Simulation summary

Q: What does r²SCAN+D3(BJ) give for lithium niobite (R3m)?
A: The volume is 9.5 Å³/atom.
As measured, LiNbO2 (P63/mmc) has a volume of 9.66 Å³/atom (diffraction).

Task: estimate the r²SCAN+rVV10 result for ordered W0.5Mo0.5S0.5Te1.5 (P21/m).
Answer: volume 24.1 Å³/atom

Task: estimate the MACE-MPA-0 (machine-learned potential) result for Li3AlGa2O6 (Cm).
Answer: volume 11.0 Å³/atom

Q: What does vdW-DF-cx give for Ag2In4AsPTe4 (C222)?
A: The volume is 32.0 Å³/atom.

Task: estimate the SevenNet-l3i5 (machine-learned potential) result for U4SbPN4 (Cmmm).
Answer: volume 17.5 Å³/atom

Q: What does DFT (PBEsol) give for NaMg2AlSe4 (I-42m)?
A: The volume is 26.1 Å³/atom.

Q: What does PET-OMat-S (machine-learned potential) give for VRhAs (Pnma)?
A: The volume is 14.6 Å³/atom.

Q: What does EAM (force field) give for CoPtPdNi (I-4m2)?
A: The volume is 12.9 Å³/atom.